Simulation summary

BaGeS2O8 (R-3m) was studied in HSE06, where its length of lattice vector a equals 5.393 angstrom, its c-axis lattice parameter equals 18.71 angstrom, its calculated density equals 4.249 g cm⁻³ and its nearest-neighbor distance averaged over all atoms equals 1.654 angstrom. Within r²SCAN, zinc(II) sulfide (ZnS) (No. 156) is found to have a length of lattice vector a of 3.810 angstrom, a c-axis lattice parameter of 74.69 angstrom, a calculated density of 4.135 g cm⁻³, a nearest-neighbor distance averaged over all atoms of 2.333 angstrom and a closest interatomic contact involving zinc of 2.333 angstrom. When ZnS (phase not stated) is measured, the density is 4.09 g/cm³ (298 K, CVD). AgAl$_{6}$Cu$_{2}$Ni (No. 156) was studied in r²SCAN, where its length of lattice vector a equals 4.151 angstrom, its c-axis lattice parameter equals 10.04 angstrom, its calculated density equals 5.051 g cm⁻³ and its nearest-neighbor distance averaged over all atoms equals 2.455 angstrom. iron(III) antimonate (FeSbO$_{4}$) (No. 109) (biaxially strained by -2.4% in the (001) plane) was studied in HSE06, where its length of lattice vector a equals 6.386 angstrom, its c-axis lattice parameter equals 6.275 angstrom, its calculated density equals 6.270 g cm⁻³, its nearest-neighbor distance averaged over all atoms equals 1.946 angstrom, its shortest center-to-vertex distance in the Fe coordination polyhedron equals 1.931 angstrom and its first-shell Fe bond distance (max.) equals 2.087 angstrom. In experiments on unstrained FeSbO4 (rutile, P42/mnm), the density is 6 g/cm³ (powder). B2 nickel monoaluminide (No. 221) was studied in r²SCAN, where its length of lattice vector a equals 2.862 angstrom, its calculated density equals 6.071 g cm⁻³, its nearest-neighbor distance averaged over all atoms equals 2.478 angstrom and its closest interatomic contact involving nickel equals 2.478 angstrom. As measured, it has a = 2.89 Å (β, cP2) and a density of 5.86 g/cm³. ZrPt2Mg (P42/mmc) was studied in r²SCAN (remark: doubtful: the k-mesh, or the interpolation on it, may be too coarse), where its length of lattice vector a equals 6.454 angstrom and its c-axis lattice parameter equals 6.695 angstrom. AlB$_{4}$Ga (No. 71) was studied in r²SCAN, where its length of lattice vector a equals 3.026 angstrom, its b equals 5.242 angstrom, its c-axis lattice parameter equals 6.749 angstrom, its calculated density equals 4.341 g cm⁻³ and its nearest-neighbor distance averaged over all atoms equals 1.968 angstrom. zirconium triselenide (ZrSe$_{3}$) (No. 63) (at p = 1 GPa) was studied in r²SCAN+D3(BJ), where its length of lattice vector a equals 5.385 angstrom, its b equals 18.81 angstrom, its c-axis lattice parameter equals 3.743 angstrom, its calculated density equals 5.747 g cm⁻³ and its nearest-neighbor distance averaged over all atoms equals 2.539 angstrom. CuNbO$_{3}$ (No. 14) (biaxially strained by -1% in the (001) plane) was studied in r²SCAN, where its length of lattice vector a equals 5.586 angstrom, its b equals 5.074 angstrom, its c-axis lattice parameter equals 7.788 angstrom, its calculated density equals 6.178 g cm⁻³, its nearest-neighbor distance averaged over all atoms equals 1.915 angstrom and its shortest center-to-vertex distance in the O coordination polyhedron equals 1.872 angstrom. NbMoSe4 (R3m) (at 4 GPa) was studied in r²SCAN+D3(BJ), where its length of lattice vector a equals 3.341 angstrom, its c-axis lattice parameter equals 73.12 angstrom, its calculated density equals 7.114 g cm⁻³, its nearest-neighbor distance averaged over all atoms equals 2.542 angstrom, its shortest center-to-vertex distance in the Se coordination polyhedron equals 2.522 angstrom and its first-shell Se bond distance (max.) equals 2.565 angstrom. Sc2IrCoGa4 (Amm2) was studied in r²SCAN, where its length of lattice vector a equals 6.591 angstrom, its b equals 4.086 angstrom, its c-axis lattice parameter equals 9.546 angstrom, its calculated density equals 8.008 g cm⁻³, its nearest-neighbor distance averaged over all atoms equals 2.518 angstrom and its shortest center-to-vertex distance in the Ir coordination polyhedron equals 2.533 angstrom. C$_{13}$H$_{11}$Br$_{2}$N$_{2}$Sb (No. 8) (biaxially strained by +1.6% in the (001) plane) was studied in r²SCAN, where its length of lattice vector a equals 8.141 angstrom, its b equals 16.85 angstrom, its c-axis lattice parameter equals 5.643 angstrom, its calculated density equals 2.060 g cm⁻³, its nearest-neighbor distance averaged over all atoms equals 1.290 angstrom and its shortest center-to-vertex distance in the Br coordination polyhedron equals 2.698 angstrom. When C13H11Br2N2Sb (Cm) is measured, a = 7.781, b = 16.546, c = 5.573 Å (single crystal, 120 K, single-crystal X-ray diffraction, on the paper's own axes). Cu$_{16}$Rh$_{4}$Ta$_{3}$Ti (No. 215) (at p = 4 GPa) was studied in r²SCAN, where its length of lattice vector a equals 6.669 angstrom, its calculated density equals 11.30 g cm⁻³, its nearest-neighbor distance averaged over all atoms equals 2.479 angstrom, its shortest center-to-vertex distance in the Ta coordination polyhedron equals 2.765 angstrom, its first-shell Ta bond distance (max.) equals 2.877 angstrom and its dilatation ΔV/V equals -1.848 %. Mo$_{3}$S$_{7}$TeV (No. 6) was studied in r²SCAN+D3(BJ), where its length of lattice vector a equals 5.562 angstrom, its b equals 3.218 angstrom, its c-axis lattice parameter equals 12.42 angstrom, its calculated density equals 5.160 g cm⁻³, its nearest-neighbor distance averaged over all atoms equals 2.403 angstrom and its β (conventional cell) equals 90.23 degrees. Within r²SCAN, Bi$_{2}$SbZr$_{3}$ (No. 63) is found to have a length of lattice vector a of 3.849 angstrom, a b of 10.72 angstrom, a c-axis lattice parameter of 14.43 angstrom, a calculated density of 9.077 g cm⁻³ and a nearest-neighbor distance averaged over all atoms of 2.930 angstrom. Within r²SCAN, BaGe7P12 (R-3) (+1% biaxial strain in the (0001) plane) is found to have a length of lattice vector a of 12.85 angstrom, a c-axis lattice parameter of 9.294 angstrom, a calculated density of 3.816 g cm⁻³, a nearest-neighbor distance averaged over all atoms of 2.312 angstrom, a shortest center-to-vertex distance in the Ge coordination polyhedron of 2.308 angstrom and a first-shell Ge bond distance (max.) of 2.571 angstrom. As measured, unstrained BaGe7P12 (R-3) has a = 12.631 Å (powder X-ray diffraction). Within r²SCAN, TiTa6Nb2 (P-3m1) is found to have a length of lattice vector a of 4.650 angstrom, a c-axis lattice parameter of 8.624 angstrom, a calculated density of 13.56 g cm⁻³ and a nearest-neighbor distance averaged over all atoms of 2.826 angstrom. Within r²SCAN, Mn6Fe3Co2Ni (Cm) (+1% biaxial strain in the (001) plane) is found to have a length of lattice vector a of 8.993 angstrom, a b of 7.375 angstrom, a c-axis lattice parameter of 8.503 angstrom, a calculated density of 9.084 g cm⁻³, a nearest-neighbor distance averaged over all atoms of 2.386 angstrom and a shortest center-to-vertex distance in the Ni coordination polyhedron of 2.416 angstrom. Ba2In2O5 (Ima2) (+2% uniaxial strain along [010]) was studied in r²SCAN, where its length of lattice vector a equals 16.54 angstrom, its b equals 6.268 angstrom, its c-axis lattice parameter equals 5.976 angstrom, its calculated density equals 6.266 g cm⁻³, its nearest-neighbor distance averaged over all atoms equals 2.224 angstrom and its shortest center-to-vertex distance in the Ba coordination polyhedron equals 2.648 angstrom. Measurements on Ba2In2O5 (Ima2) find a = 16.754, b = 6.105, c = 5.973 Å (diffraction, on the paper's own axes). Within r²SCAN, Al$_{3}$Hf$_{3}$Pd$_{2}$ (No. 189) (uniaxial [1-100] strain of -3%) is found to have a length of lattice vector a of 6.974 angstrom, a c-axis lattice parameter of 3.392 angstrom, a calculated density of 9.476 g cm⁻³, a nearest-neighbor distance averaged over all atoms of 2.726 angstrom, a shortest center-to-vertex distance in the Hf coordination polyhedron of 2.718 angstrom and a first-shell Hf bond distance (max.) of 3.392 angstrom. Within r²SCAN, Ge$_{5}$Si$_{2}$ (No. 160) (at p = 4.5 GPa) is found to have a length of lattice vector a of 3.894 angstrom, a c-axis lattice parameter of 66.72 angstrom, a calculated density of 4.767 g cm⁻³, a nearest-neighbor distance averaged over all atoms of 2.372 angstrom, a shortest center-to-vertex distance in the Ge coordination polyhedron of 2.357 angstrom and a first-shell Ge bond distance (max.) of 2.416 angstrom. Mo3ReS6Te2 (Cm) (pressure: 4 GPa) was studied in r²SCAN+D3(BJ), where its length of lattice vector a equals 25.43 angstrom, its b equals 3.190 angstrom, its c-axis lattice parameter equals 5.560 angstrom, its calculated density equals 6.908 g cm⁻³, its nearest-neighbor distance averaged over all atoms equals 2.432 angstrom and its shortest center-to-vertex distance in the Re coordination polyhedron equals 2.353 angstrom. Within PBEsol, Au$_{3}$CrPd$_{4}$ (No. 139) (↑↓↑↓ spin stacking of (001) planes) is found to have a length of lattice vector a of 3.972 angstrom, a c-axis lattice parameter of 15.48 angstrom, a calculated density of 14.53 g cm⁻³ and a nearest-neighbor distance averaged over all atoms of 2.745 angstrom. Ga$_{6}$Ta$_{5}$ (No. 65) was studied in r²SCAN, where its length of lattice vector a equals 4.461 angstrom, its b equals 27.97 angstrom, its c-axis lattice parameter equals 2.848 angstrom, its calculated density equals 12.36 g cm⁻³, its nearest-neighbor distance averaged over all atoms equals 2.626 angstrom and its shortest center-to-vertex distance in the Ga coordination polyhedron equals 2.415 angstrom. Within r²SCAN, CuInO (No. 11) is found to have a length of lattice vector a of 6.227 angstrom, a b of 5.665 angstrom, a c-axis lattice parameter of 6.386 angstrom, a calculated density of 6.284 g cm⁻³, a nearest-neighbor distance averaged over all atoms of 2.001 angstrom and a β (conventional cell) of 114.2 degrees. Within r²SCAN, LaYScGaC (Pmmm) (-1.6% biaxial strain in the (001) plane) is found to have a length of lattice vector a of 4.464 angstrom, a b of 4.923 angstrom, a c-axis lattice parameter of 15.27 angstrom, a calculated density of 5.264 g cm⁻³, a nearest-neighbor distance averaged over all atoms of 2.557 angstrom and a shortest center-to-vertex distance in the Sc coordination polyhedron of 2.232 angstrom. Within HSE06+D3, antimony(V) chloride (SbCl$_{5}$) (No. 194) (at p = 1 GPa) is found to have a length of lattice vector a of 7.279 angstrom, a c-axis lattice parameter of 7.795 angstrom, a calculated density of 2.776 g cm⁻³, a nearest-neighbor distance averaged over all atoms of 2.306 angstrom, a shortest center-to-vertex distance in the Sb coordination polyhedron of 2.290 angstrom and a first-shell Sb bond distance (max.) of 2.339 angstrom. Experimentally, SbCl5 (P63/mmc) at ambient pressure has a = 7.414, c = 7.94 Å. Within r²SCAN+rVV10, HfMoSn2Se8 (C2/m) (-0.75% biaxial strain in the (010) plane) is found to have a length of lattice vector a of 12.00 angstrom, a b of 7.456 angstrom, a c-axis lattice parameter of 8.911 angstrom, a calculated density of 6.380 g cm⁻³, a nearest-neighbor distance averaged over all atoms of 2.627 angstrom and a shortest center-to-vertex distance in the Mo coordination polyhedron of 2.591 angstrom. Bi$_{2}$Ge$_{2}$Te$_{5}$ (No. 8) (biaxially strained by -0.8% in the (100) plane) was studied in HSE06, where its length of lattice vector a equals 13.67 angstrom, its b equals 6.084 angstrom, its c-axis lattice parameter equals 9.617 angstrom, its calculated density equals 6.801 g cm⁻³, its nearest-neighbor distance averaged over all atoms equals 2.837 angstrom and its shortest center-to-vertex distance in the Bi coordination polyhedron equals 2.907 angstrom. Experiment gives unstrained Bi2Ge2Te5 (trigonal, P-3m1) a density of 7.28 g/cm³ (87 K, from X-ray cell). BiLaRb$_{2}$S$_{4}$ (No. 10) (at p = 2 GPa) was studied in HSE06, where its length of lattice vector a equals 7.225 angstrom, its b equals 4.176 angstrom, its c-axis lattice parameter equals 7.917 angstrom, its calculated density equals 4.721 g cm⁻³, its nearest-neighbor distance averaged over all atoms equals 2.951 angstrom and its shortest center-to-vertex distance in the Bi coordination polyhedron equals 2.827 angstrom. Within r²SCAN, iron diboride (FeB$_{2}$) (No. 59) is found to have a length of lattice vector a of 2.769 angstrom, a b of 4.389 angstrom, a c-axis lattice parameter of 3.742 angstrom, a calculated density of 5.657 g cm⁻³ and a nearest-neighbor distance averaged over all atoms of 1.876 angstrom. Within HSE06+D3, C$_{4}$H$_{6}$N$_{6}$O$_{3}$ (No. 15) (biaxially strained by +2.4% in the (001) plane) is found to have a length of lattice vector a of 13.06 angstrom, a b of 8.942 angstrom, a c-axis lattice parameter of 7.020 angstrom, a calculated density of 1.660 g cm⁻³, a nearest-neighbor distance averaged over all atoms of 1.144 angstrom and a shortest center-to-vertex distance in the O coordination polyhedron of 0.991 angstrom. Measurements on C4H6N6O3 (C2/c) find a = 12.844, b = 8.919, c = 6.988 Å (100 K, X-ray diffraction, on the paper's own axes).